| Compound | Symmetry | Case | Functional | Remark | Result | expt. |
|---|---|---|---|---|---|---|
| CNNb2Zr2 | P2/m | - | r2SCAN+D3(BJ) | without LO-TO splitting | highest optical phonon frequency at Γ 640 1/cm | - |
| MnW3 | Cmmm | - | PBEsol | - | min. optical phonon freq. at Γ (imag. as negative) 86.92 1/cm | - |
| PtS6TiZr | P3m1 | - | HSE06+D3(BJ) | - | B_0 53 GPa | - |
| LiLuPtSn | F-43m | - | HSE06 | - | density ρ 11.37 g cm⁻³; mean distance to the closest neighbouring atom 2.864 Å; a-axis length 6.615 Å; Pt-site bond length averaged over the 8 nearest neighbours 2.864 Å | - |
| scheelite-type CaMoO4 | - | - | PBE0@PBE | - | theoretical lowest direct bandgap 5.938 eV | band gap = 3.87 eV (powder, optical band gap) |
| CrMn2Ni | P4/mmm | -0.75% uniaxial strain parallel to [100] | r2SCAN | doubtful | net magnetic moment μ 1.35 μB/atom | - |
| ThCr2Si2-type Co2LaSi2 | I4/mmm | - | r2SCAN | - | ρ_0λ along c 9.095 10⁻¹⁶ Ω m² | - |
| CaCdK2Sb2 | P-4m2 | +2.4% [100] uniaxial strain, lateral dimensions fixed | PBEsol | - | energy relative to the unstrained structure 2.789 meV per atom; tension-positive uniaxial stress 1.086 GPa | - |
| AsCs2Mg2Sb | P4mm | - | r2SCAN | without LO-TO splitting | highest optical phonon frequency at Γ 271 1/cm | - |
| ordered BaSe0.25Te0.75 | Pmmm | under biaxial strain of -1.6% in the (001) plane | PBEsol | - | mean atomic volume 39.4 Å³ per atom | - |
| NiSe4W | P2/c | - | r2SCAN | - | density ρ 8.036 g cm⁻³; mean distance to the closest neighbouring atom 2.422 Å; a-axis length 5.432 Å; cell length b 6.978 Å; unit cell dimension c 6.090 Å; conventional unit-cell parameter β 91.53 degrees | - |
| O7Si2Ti2 | C2/m | - | PBEsol+SOC | - | theoretical E_gap 0.00 eV | - |